DFT results

formula, space group, system, measured, method, remark, result
Cu3Au-type Ir3Ti, -, -, -, r²SCAN, -, enthalpy of formation -0.78 eV per atom
YPt2Ga2, P4/nmm, -, -, AM05, doubtful: it includes the strain energy of another functional's geometry, enthalpy of formation -0.94 eV per atom
Ga2GeTe, R-3m, -, -, PET-OMat-S (machine-learned potential), -, enthalpy of formation 0.00 eV per atom
Fe4NiPt, P6/mmm, -, -, PET-OMat-S (machine-learned potential), -, G_VRH 89.29 GPa; isotropic Young's modulus in the Voigt–Reuss–Hill (VRH) scheme 245.8 GPa; stiffness matrix element C11 500.1 GPa; stiffness matrix element C12 251.3 GPa; stiffness matrix element C13 232.3 GPa; stiffness matrix element C33 561.1 GPa
ZrNb2N, P4/nmm, -, -, GGA-PBEsol, -, enthalpy of formation -0.94 eV per atom
Ga2Mn2Se5, -, "sheet, bilayer, parallel stacking, Se above subsurface Se", -, rVV10, -, D(E) averaged from about 0.2 eV below to about 0.2 eV above E_F 0.284 states/eV per atom; highest spin magnetic moment among all atomic sites 4.262 μ_B; bilayer binding energy 0.348 J m-2
platinum digermanide, Pnnm, -, volume = 17.39 Å³/atom (diffraction), SG4, -, mean atomic volume 17.3 A^3/atom
AgAl2Au, Pm, (1+1) SL, -, SCAN, -, D(E) averaged from about 0.4 eV below to about 0.4 eV above E_F 0.219 states/eV per atom
rock-salt zirconium nitride, Fm-3m, -, "shear modulus = 153 GPa (rock salt, average shear modulus), Young's modulus = 392 GPa (polycrystal, sound velocity), C11 = 471 GPa (rock salt), C12 = 88 GPa (rock salt), C44 = 138 GPa (rock salt)", r²SCAN, -, D(E) averaged from about 0.4 eV below to about 0.4 eV above E_F 0.321 states/eV per atom; G_VRH 156.6 GPa; isotropic Young's modulus in the Voigt–Reuss–Hill (VRH) scheme 392.4 GPa; stiffness matrix element C11 558.2 GPa; stiffness matrix element C12 117.5 GPa; stiffness matrix element C44 124.3 GPa
Hf2ZrTiC2Si2, P1, 2 + 2 superlattice, -, r²SCAN, -, enthalpy of formation -0.84 eV per atom
HfIn3, I4/mmm, -, -, PET-OMat-S (machine-learned potential), -, G_VRH 32.15 GPa; isotropic Young's modulus in the Voigt–Reuss–Hill (VRH) scheme 84.91 GPa; stiffness matrix element C11 127.3 GPa; stiffness matrix element C12 52.14 GPa; stiffness matrix element C13 52.57 GPa; stiffness matrix element C33 141.5 GPa
CuAgP2N4, I-4, 1 + 1 superlattice, -, TASK, doubtful, m_h* (harmonic average over directions) 5.068 m₀
ordered ZnSn0.5Ge0.5As2, I-4, (1+1) SL, -, evGW@r2SCAN, doubtful: a label or description may not fit the structure that was computed, theoretical electronic band gap 0.91 eV
CCoIrMgRu, Pmm2, (2+2) SL, -, GGA-PBEsol, -, K_0 243 GPa
Co3GaSc2Zr2, P4mm, (2+2) SL, -, r²SCAN, -, magnetic moment per atom 0.27 μB/atom
K6OSSe, P3m1, (1+1) SL, -, MACE-MPA-0 (machine-learned potential), -, K_0 21 GPa
AgAu4La, F-43m, -, -, HSE06, -, D(E) averaged from about 0.4 eV below to about 0.4 eV above E_F 0.454 states/eV per atom
AgCdNaS2, P3m1, -, -, TPSS, -, theoretical electronic band gap 0.15 eV
ordered Hg0.5Zn0.5S, Cm, -, -, HSE06, -, Zn–neighbour distance averaged over the 4 closest atoms 2.365 Å
α-tantalum hemicarbide, P-3m1, -, -, r2SCAN+SOC, -, D(E) averaged from about 0.4 eV below to about 0.4 eV above E_F 0.220 states/eV per atom
rock-salt mercury sulfide, Fm-3m, -, -, r2SCAN+SOC, -, D(E) averaged from about 0.4 eV below to about 0.4 eV above E_F 0.394 states/eV per atom
FI2La, -, "sheet, double layer, interlayer rotation 180°, I at the La top site", -, HSE12, -, theoretical electronic band gap 4.13 eV
AlGaNi2Sn, P2/c, (2+2) SL, -, r2SCAN-L, -, D(E) averaged from about 0.4 eV below to about 0.4 eV above E_F 0.255 states/eV per atom
L10 CoNi, -, (1+1) SL, -, MEAM (force field), -, mean atomic volume 11.0 A^3/atom
GeSSe, P21/c, (2+2) SL, -, r2SCAN+D3(BJ), -, effective mass of electrons 0.64 m₀
InO3Sc, R3c, -, -, GGA-PBEsol, -, mean atomic volume 12.1 A^3/atom
HfMn4Zn, F-43m, -, -, WC, -, D(E) averaged from about 0.4 eV below to about 0.4 eV above E_F 1.231 states/eV per atom
BaCaIn2Sb4Sr, Cm, (1+1) SL, -, r²SCAN, -, mean atomic volume 33.5 A^3/atom
chalcopyrite magnesium silicon phosphide, -, -, -, r2SCAN+D4, -, m_h* (harmonic average over directions) 0.369 m₀
ordered Cs0.5K0.5BaSb, P-3m1, (1+1) SL, -, GGA-PBEsol, -, K_0 23 GPa
VZnAl2, I-4m2, -, -, HSE06, doubtful: it includes the strain energy of another functional's geometry, enthalpy of formation -0.21 eV per atom
GeHfO8Zr2, I-4, (1+1) SL, -, HSE06+BSE, -, E_b (lowest direct exciton) 0.675 eV; photon energy of the first optically allowed exciton resonance 5.363 eV; power reflection coefficient at 589 nm 14.54 %; optical constant n at 589 nm 2.233